DFT results

crystal & space group & method & result & observed \\
\hline
Ba5SrCa2 & Cmcm & r²SCAN & states at the Fermi level per eV per atom of its element (Ba 5d) 0.87; states at the Fermi level per eV per atom of its element (Sr 4d) 0.81; states at the Fermi level per eV per atom of its element (Ca 3d) 0.43 & - \\
Zn4V2O9 (zinc vanadium oxide) & P-3c1 & r²SCAN & volume 10 Å³/atom & Zn4V2O9 (P21): volume = 12.17 Å³/atom (diffraction) \\